DFT results

At the optB88-vdW level, MgO2 (space group Pa-3) (-4.5% (001) biaxial strain, out-of-plane dimension fixed) (remark: without LO-TO splitting) shows a top optical phonon of 903 cm⁻¹.
At the rVV10 level, LaH2I (space group R-3m) (+4.5% shear, axes [11-20] and [1-100]) (remark: without LO-TO splitting) shows a top optical phonon of 1056 cm⁻¹.
According to DFT-PBEsol, CdGa4As4Te (space group R3m) (remark: without LO-TO splitting) has a top optical phonon of 258 cm⁻¹.
At the MACE-MPA-0 (machine-learned potential) level, AgSeO3 (space group P21/m) (+4.5% biaxial strain in the (001) plane, other dimensions held) (remark: without LO-TO splitting) shows a top optical phonon of 815 cm⁻¹.
At the DFT (r2SCAN) level, ordered Sn0.1Si0.3Ge0.6 (space group Cm) (under 8 GPa) (remark: without LO-TO splitting) shows a top optical phonon of 444 cm⁻¹.
According to DFT-PBEsol, CdSnAs2 (space group P-4m2) (+1.2% biaxial strain in the (001) plane) (remark: without LO-TO splitting) has a top optical phonon of 214 cm⁻¹.
According to CAM-B3LYP, AgBiF4 (space group I41/amd) (+2.4% biaxial strain in the (001) plane) (remark: without LO-TO splitting) has a top optical phonon of 421 cm⁻¹.
According to DFT (r2SCAN), Li2O (space group P42/mnm) (-1.2% biaxial strain in the (110) plane) (remark: without LO-TO splitting) has a top optical phonon of 730 cm⁻¹. Experiment gives unstrained Li2O (antifluorite, Fm-3m) a highest zone-centre phonon of 520 cm⁻¹ (powder, Raman spectroscopy).
At the hybrid DFT (HSE06) level, TiAgCu (space group I4mm) (remark: without LO-TO splitting) shows a top optical phonon of 244 cm⁻¹.
According to hybrid DFT (HSE06), CaLa2Ir (space group R3m) (under 6 GPa) (remark: without LO-TO splitting) has a top optical phonon of 163 cm⁻¹.
According to CHGNet 0.3.0+D3(BJ) (machine-learned potential), MgBe5S2Te4 (space group P3m1) (ε_[0001] = +3%, uniaxial) (remark: without LO-TO splitting) has a top optical phonon of 657 cm⁻¹.
At the DFT-PBEsol level, NaLiCuPS4 (space group I-4) (+0.8% biaxial strain in the (001) plane) (remark: without LO-TO splitting) shows a top optical phonon of 516 cm⁻¹.